At the band alignment in G0W0 (on r2SCAN's bands) level, the (0001) surface of rhombohedral Bi2Se3 [R-3m] shows an ionisation energy by G0W0 of 6.25 eV and an electron affinity by G0W0 of 5.40 eV.
At the band alignment in G0W0 (on r2SCAN's bands) level, a (110)-oriented Se2 Sn1 surface [I-42d] shows an ionisation energy by G0W0 of 6.70 eV and an electron affinity by G0W0 of 4.45 eV. In experiments on Se2 Sn1 (P-3m1), the electron affinity is 5.18 eV (n-type).
At the band alignment in G0W0 (on r2SCAN's bands) level, a (0001)-oriented rhombohedral As2Te3 surface (against: water) shows an ionisation energy by G0W0 of 5.23 eV, an electron affinity by G0W0 of 4.82 eV, a margin for making hydrogen at pH 7 by G0W0 of -0.80 eV, a margin for making oxygen at pH 7 by G0W0 of -0.02 eV and a limiting margin for splitting neutral water by G0W0 of -0.80 eV.
At the band alignment in G0W0 (on r2SCAN's bands) level, the (010) surface of CaNbO4 [P-1] shows an ionisation energy by G0W0 of 5.84 eV and an electron affinity by G0W0 of 0.52 eV.
At the band alignment in G0W0 (on r2SCAN's bands) level, a (001)-oriented Ba2 Ge2 Mg1 O7 surface [P-42_1m] (remark: about 3.0 eV more on a face of like energy) shows an ionisation energy by G0W0 of 5.28 eV, an electron affinity by G0W0 of -1.30 eV, a barrier for holes from CdTe by G0W0 at the most stable face of -1.01 eV and a limiting barrier from CdTe by G0W0 of -1.01 eV.
According to band alignment in G0W0 (on r2SCAN's bands), a (110)-oriented zinc-blende MgTe surface (atoms: as cut) has an ionisation energy by G0W0 of 6.40 eV and an electron affinity by G0W0 of 2.23 eV.
At the band alignment in G0W0 (on r2SCAN's bands) level, the (010) surface of K4CdO3 [Cc] shows an ionisation energy by G0W0 of 4.08 eV and an electron affinity by G0W0 at the most stable face of 0.88 eV.
At the band alignment in G0W0 (on r2SCAN's bands) level, a (110)-oriented Ge1 Te4 Tl2 Zn1 surface [I-42m] (remark: about 1.0 eV more on a face of like energy) shows an ionisation energy by G0W0 of 4.94 eV and an electron affinity by G0W0 at the most stable face of 4.02 eV.
According to band alignment in G0W0 (on r2SCAN's bands), a (0001)-oriented B1 C1 Li1 surface [P6_3/mmc] has an ionisation energy by G0W0 of 2.31 eV and an electron affinity by G0W0 of 0.63 eV.
At the band alignment in G0W0 (on r2SCAN's bands) level, a (100)-oriented Al1 As1 O4 surface [I-4] shows an ionisation energy by G0W0 of 12.67 eV and an electron affinity by G0W0 at the most stable face of 4.18 eV.
According to band alignment in G0W0 (on r2SCAN's bands), the (001) surface of BaPbO2 [C2/c] (atoms: as cut, against: Si) has an ionisation energy by G0W0 of 4.63 eV, an electron affinity by G0W0 of 1.74 eV, a barrier for electrons from silicon by G0W0 of 2.88 eV, a barrier for holes from silicon by G0W0 of -1.31 eV and a limiting barrier from silicon by G0W0 of -1.31 eV.
At the band alignment in G0W0 (on r2SCAN's bands) level, the (001) surface of CsAlBr4 [Pnma] (remark: about 0.9 eV less on a face of like energy; the crystal distorts in a learned potential) shows an ionisation energy by G0W0 of 9.55 eV and an electron affinity by G0W0 at the most stable face of 2.19 eV.
According to band alignment in G0W0 (on r2SCAN's bands), a (010)-oriented As1 Cd1 Ga1 S1 surface [Pca2_1] has an ionisation energy by G0W0 of 6.01 eV and an electron affinity by G0W0 at the most stable face of 4.16 eV.
At the band alignment in G0W0 (on r2SCAN's bands) level, a (110)-oriented Cd1 Ge1 In2 N4 surface [I-42m] (remark: edges about 0.5 eV higher on a face of like energy) shows an ionisation energy by G0W0 of 6.40 eV and an electron affinity by G0W0 at the most stable face of 5.32 eV.
According to band alignment in G0W0 (on r2SCAN's bands), a (10-10)-oriented Ga1 N1 surface has an ionisation energy by G0W0 of 6.99 eV and an electron affinity by G0W0 of 3.42 eV. In the lab, the (10-10) surface of Ga1 N1 (P63mc) shows an electron affinity of 4.06 eV ((10-10) face, scanning tunnelling spectroscopy in vacuum). In the lab, Ga1 N1 (P63mc) shows an ionisation energy of 7.5 eV (p-type; sum of electron affinity and band gap).
According to band alignment in G0W0 (on r2SCAN's bands), a (11-20)-oriented As1 Ga1 S1 Zn1 surface [R3m] (against: water) has an ionisation energy by G0W0 of 5.84 eV, an electron affinity by G0W0 of 4.13 eV, a margin for making hydrogen at pH 7 by G0W0 of -0.10 eV, a margin for making oxygen at pH 7 by G0W0 of 0.59 eV and a limiting margin for splitting neutral water by G0W0 at the most stable face of -0.10 eV.
At the band alignment in G0W0 (on r2SCAN's bands) level, a (110)-oriented ordered In0.875Ga0.125P surface [F-43m] shows an ionisation energy by G0W0 of 6.01 eV, an electron affinity by G0W0 of 4.55 eV, a margin for making hydrogen at pH 7 by G0W0 of -0.53 eV, a margin for making oxygen at pH 7 by G0W0 of 0.76 eV and a limiting margin for splitting neutral water by G0W0 at the most stable face of -0.53 eV.
According to band alignment in G0W0 (on r2SCAN's bands), the (210) surface of BiAsSe3 [Pnma] (against: water) has an ionisation energy by G0W0 of 5.64 eV, an electron affinity by G0W0 of 4.74 eV, a margin for making hydrogen at pH 7 by G0W0 of -0.71 eV, a margin for making oxygen at pH 7 by G0W0 of 0.38 eV and a limiting margin for splitting neutral water by G0W0 at the most stable face of -0.71 eV.
At the band alignment in G0W0 (on r2SCAN's bands) level, a (010)-oriented alpha-Ga4GeO8 surface shows an ionisation energy by G0W0 of 8.85 eV and an electron affinity by G0W0 of 3.77 eV.
According to band alignment in G0W0 (on r2SCAN's bands), a (11-1)-oriented Cs3 S1 Te2 surface [C2/m] has an ionisation energy by G0W0 of 4.71 eV and an electron affinity by G0W0 at the most stable face of 2.23 eV.
According to band alignment in G0W0 (on r2SCAN's bands), a (312)-oriented Al4 Cd1 S1 Sb4 surface [I-4] has an ionisation energy by G0W0 of 5.79 eV and an electron affinity by G0W0 at the most stable face of 3.96 eV.
According to band alignment in G0W0 (on r2SCAN's bands), the (001) surface of Mg2SnO4 [Imma] (remark: from the mean of two faces 0.4 eV apart; about 1.0 eV more on a face of like energy) has an ionisation energy by G0W0 of 8.22 eV and an electron affinity by G0W0 of 3.93 eV.
At the G₀W₀@r2SCAN, with the vacuum from r2SCAN level, a (100)-oriented Ge1 Mg2 O4 surface [Fd-3m] (atoms: as cut) shows an ionisation energy by G0W0 of 9.25 eV and an electron affinity by G0W0 of 2.69 eV.
At the band alignment in G0W0 (on r2SCAN's bands) level, the (010) surface of Mg2CdS3 [Fdd2] shows an ionisation energy by G0W0 of 7.87 eV, an electron affinity by G0W0 of 3.57 eV, a margin for making hydrogen at pH 7 by G0W0 of 0.46 eV, a margin for making oxygen at pH 7 by G0W0 of 2.62 eV and a limiting margin for splitting neutral water by G0W0 at the most stable face of 0.46 eV.
According to band alignment in G0W0 (on r2SCAN's bands), a (10-11)-oriented Ba1 Mg2 P2 surface [P-3m1] has an ionisation energy by G0W0 of 4.47 eV and an electron affinity by G0W0 at the most stable face of 2.32 eV.
According to band alignment in G0W0 (on r2SCAN's bands), a (011)-oriented S2 Sc2 Te1 surface [Immm] has an ionisation energy by G0W0 of 6.31 eV and an electron affinity by G0W0 at the most stable face of 4.30 eV.
At the band alignment in G0W0 (on r2SCAN's bands) level, a (132)-oriented Ge2 Se6 Si1 surface [Ibam] (remark: the crystal distorts in a learned potential) shows an ionisation energy by G0W0 of 6.57 eV, an electron affinity by G0W0 of 4.41 eV, a barrier for holes from rutile TiO2 by G0W0 of -1.60 eV, a limiting barrier from rutile TiO2 by G0W0 of -1.60 eV and a barrier for electrons from rutile TiO2 by G0W0 at the most stable face of 0.38 eV.
According to band alignment in G0W0 (on r2SCAN's bands), a (0001)-oriented As2 Ge2 Se5 surface [P-3m1] has an ionisation energy by G0W0 of 5.46 eV and an electron affinity by G0W0 at the most stable face of 4.78 eV.
At the band alignment in G0W0 (on r2SCAN's bands) level, a (010)-oriented Te3 Tl2 surface [Cc] shows an ionisation energy by G0W0 of 5.05 eV and an electron affinity by G0W0 at the most stable face of 4.30 eV.
At the band alignment in G0W0 (on r2SCAN's bands) level, the (102) surface of BaCdPF [P4/nmm] shows an ionisation energy by G0W0 of 4.37 eV and an electron affinity by G0W0 at the most stable face of 2.25 eV.
At the band alignment in G0W0 (on r2SCAN's bands) level, a (10-14)-oriented Cs1 O2 Tl1 surface [R-3m] (against: GaAs) shows an ionisation energy by G0W0 of 4.58 eV, an electron affinity by G0W0 of 2.39 eV, a barrier for electrons from GaAs by G0W0 at the most stable face of 1.77 eV, a barrier for holes from GaAs by G0W0 at the most stable face of -1.16 eV and a limiting barrier from GaAs by G0W0 of -1.16 eV.
According to band alignment in G0W0 (on r2SCAN's bands), a (010)-oriented Ba1 O6 Pb1 Si2 surface [Cmcm] (atoms: as cut) has an ionisation energy by G0W0 of 4.72 eV and an electron affinity by G0W0 of -1.63 eV.